DFT results

Ca4Mg6ZnIn3 (space group P1, triclinic) by DFT-r2SCAN → volume 26.4 Å³ per atom
InSn3 (space group P-6m2, hexagonal) by DFT-PBEsol → volume 26.1 Å³ per atom
ordered Sc2Al0.5In0.5Si2 (space group P4/m, tetragonal) by SevenNet-l3i5 (machine-learned potential) → volume 18.2 Å³ per atom
ordered Sr0.5Ca0.5Mg3 (space group P4/mmm, tetragonal) by PET-OMat-S (machine-learned potential) → volume 27.0 Å³ per atom
Ti2Ni (space group I4/mcm, tetragonal) by SevenNet-0 (machine-learned potential) → volume 14.9 Å³ per atom [experiment: Ti2Ni (Fd-3m): volume = 15.11 Å³/atom (diffraction)]
AlIn2B3P3Sb3 (space group P31m) by HSE03 → volume 20.9 Å³ per atom
Sr3PtIn3Sn2 (space group P-62m, hexagonal) by DFT-r2SCAN → volume 27.8 Å³ per atom
Cu3Al (space group P63/mmc) by PET-OMat-S (machine-learned potential) → volume 12.4 Å³ per atom
Ca2Ni (space group P-1, triclinic) by DFT-PBEsol → volume 27.7 Å³ per atom
MnNi2Al3 (space group P4/mmm, tetragonal) by DFT-PBEsol → volume 12.0 Å³ per atom
MgAs2P2 (space group P21/c, monoclinic) by PET-OMat-S (machine-learned potential) → volume 22.0 Å³ per atom
ordered Al0.75Ga0.25P0.75Sb0.25 (space group Amm2, orthorhombic) by DFT-PBEsol → volume 22.3 Å³ per atom